## trigonal AsGa3N3Sb in P3m1, no. 156, on the lattice of Ga3AlN3As
r²SCAN results
remark: without LO-TO splitting
ω_max(Γ): 761 cm^-1

## tetragonal yttrium manganese iron germanide YMnFeGe2 in I-4m2, no. 119
LDA results
average DOS within approximately ±0.4 eV of the Fermi level: 0.773 states/eV per atom
spin polarisation of the electronic states near the Fermi level: -17.62 %

## rhombohedral vanadium iron aluminum silicide VFe4AlSi2 in R-3m, no. 166
HSE06 results
length of lattice vector a: 3.899 Å
length of lattice vector c: 19.15 Å
volumetric mass density: 7.065 g/cm3
⟨dNN⟩: 2.372 Å
distance from vanadium to the closest atom in its first coordination shell: 2.364 Å
longest V bond length in the first coordination shell: 2.376 Å

## CsRbAlInO4 in P2/m
r2SCAN+D3(BJ) results
remark: without LO-TO splitting
ω_max(Γ): 547 cm^-1

## orthorhombic zirconium titanium telluride Zr2TiTe2 in Cmcm, no. 63
rVV10 results
bulk elastic modulus: 48 GPa

## tetragonal platinous sulfide in P42/m, no. 84
PET-MAD-S 1.6 (machine-learned potential) results
frequency of the lowest Γ-point optical mode (negative values denote imaginary frequencies): 84.54 cm^-1

## orthorhombic AcAg2BS4 in I222, no. 23, -3.6% uniaxial strain along [100], other dimensions held
GGA-PBEsol results
remark: without LO-TO splitting
ω_max(Γ): 667 cm^-1

## La3YS6 in P3m1
PET-OMAD-S+D3(BJ) (machine-learned potential) results
mean atomic volume: 24 Å³ per atom

## CInTi2 MAX phase
HSE06 results
average DOS within approximately ±0.2 eV of the Fermi level: 0.220 states/eV per atom

## Co2FeAl in Fm-3m, -2% biaxial strain in the (001) plane
SevenNet-0 (machine-learned potential) results
frequency of the lowest Γ-point optical mode (negative values denote imaginary frequencies): 178.3 cm^-1

## ScCu2Zn in Fm-3m
r²SCAN results
volumetric mass density: 6.849 g/cm3
⟨dNN⟩: 2.654 Å
length of lattice vector a: 6.129 Å
average distance from the Cu site to its 8 nearest neighbors: 2.654 Å

## cubic AuCu intermetallic in Pm-3m, no. 221
PBEsol+SOC results
mean atomic volume: 14 Å³ per atom
measured: AuCu (P4/mmm): volume = 14.39 Å³/atom (diffraction)

## YIn5Bi2O14 in C2/m
r²SCAN results
highest zone-center phonon frequency of the computed cell: 737.6 cm^-1

## monoclinic ordered AuAlSe1.5Te0.5 in C2, no. 5, at 2 GPa
r²SCAN results
longest Se bond length in the first coordination shell: 2.547 Å
dilatation ΔV/V: -4.221 %

## monoclinic cadmium zinc telluride CdZn2Te3 in Cc, no. 9, -1.5% biaxial strain in the (001) plane
r²SCAN results
length of lattice vector a: 7.545 Å
unit-cell parameter b: 13.10 Å
length of lattice vector c: 7.700 Å
volumetric mass density: 5.770 g/cm3
⟨dNN⟩: 2.656 Å
distance from tellurium to the closest atom in its first coordination shell: 2.620 Å

## SiGe in P63mc, +0.5% biaxial strain in the (10-10) plane
r²SCAN results
remark: without LO-TO splitting
ω_max(Γ): 412 cm^-1
measured: Si0.5Ge0.5 (diamond-type random alloy, Fd-3m): highest zone-centre phonon = 490 cm⁻¹ (film, 300 K, Raman scattering)

## trigonal magnesium mercury zinc selenide MgHg2Zn3Se6 in P3m1, no. 156
GGA-PBEsol results
Voigt–Reuss–Hill shear modulus: 18.83 GPa
isotropic Young's modulus in the Voigt–Reuss–Hill (VRH) scheme: 50.73 GPa
elastic modulus C11: 79.53 GPa
elastic modulus C12: 43.76 GPa
elastic modulus C13: 37.75 GPa

## monoclinic ordered Pd2In0.5Ga0.5Al2 in C2/m, no. 12, -2% uniaxial strain along [001]
CHGNet 0.3.0 (machine-learned potential) results
remark: doubtful: it relaxed to a cell whose proportions differ from the given one's by over 8%; without LO-TO splitting
ω_max(Γ): 243 cm^-1

## trigonal Cd3Mg3Se2Te4 in P3m1, no. 156
GW (G₀W₀@r2SCAN) results
calculated electronic band gap: 2.0 eV

## tetragonal tantalum tungsten germanide TaWGe in P4/nmm, no. 129
r²SCAN results
volumetric mass density: 14.80 g/cm3
⟨dNN⟩: 2.635 Å
length of lattice vector a: 3.750 Å
length of lattice vector c: 6.981 Å
average distance from the W site to its 8 nearest neighbors: 2.681 Å

## monoclinic lanthanum yttrium gallium germanide LaYGaGe in C2, no. 5
r²SCAN results
average DOS within approximately ±0.4 eV of the Fermi level: 0.667 states/eV per atom

## orthorhombic tantalum niobium titanium nitride Ta2NbTiN4 in Pmm2, no. 25
HSE06 results
calculated electronic band gap: 0.0 eV

## orthorhombic bismuth scandium aluminum nitride BiSc2AlN4 in Pmmm, no. 47
SevenNet-0 (machine-learned potential) results
frequency of the lowest Γ-point optical mode (negative values denote imaginary frequencies): -298.5 cm^-1

## wurtzite GaSb in P63mc
GGA-PBEsol results
remark: without LO-TO splitting
ω_max(Γ): 220 cm^-1
measured: GaSb (zinc blende, F-43m): highest zone-centre phonon = 225.6 cm⁻¹ (Raman scattering)